crystal, space group, case, method, remark, volume [Å³ per atom], experiment
cubic Co2 Mn1 Sn1, Fm-3m, -, r²SCAN+rVV10, -, 13.0, volume 13.57 Å³/atom (diffraction)
BaFeRhP2, I-4m2, -, r²SCAN+rVV10, -, 18.7, -
SiSbSe3, R-3, -, r²SCAN+D3(BJ), -, 26.3, -
trigonal C1 Si5, P3m1, -1.6% biaxial strain in the (0001) plane, MACE-MPA-0 (machine-learned potential), -, 16.7, -
tetragonal Cu2 Nb1 Pt1, P4/mmm, -, BLYP, -, 15.8, -
tetragonal Al6 As5 Sb1, P-4m2, at 3 GPa, PET-OMAD-S (machine-learned potential), -, 22.9, -
monoclinic Br1 Cl3 Pb4 Te2, Cm, -, r²SCAN+rVV10, -, 32.7, -
tetragonal Ba1 Ga3 La2, P4/mmm, -, OFR2, doubtful: the cell isn't fully relaxed, 27.8, -
tetragonal Mg4 O1 Sb2, I4/mmm, -, PBEsol, -, 19.1, -
HfPtZn2, Fm-3m, -, LAK, -, 15.9, -
orthorhombic Al3 Ga1 N3 P1, Amm2, -, AM05, -, 12.7, -
beta-Lu2Si2O7, -, -, PBEsol, -, 12.6, "volume 12.51 Å³/atom (293 K, diffraction)"